Calculated properties

Q: What does r2SCAN meta-GGA give for CuLuYO2 [I4mm, #107]?
A: The DOS near E_F (about ±0.2 eV) is 0.189 states/eV per atom.

Task: estimate the r2SCAN meta-GGA result for Co2Si [Fm-3m, #225] (ε_biax = +1% in the (001) plane).
Answer: V/N 12.0 Å³ per atom
Experiment gives unstrained Co2Si (Pnma) a volume of 10.89 Å³/atom (diffraction).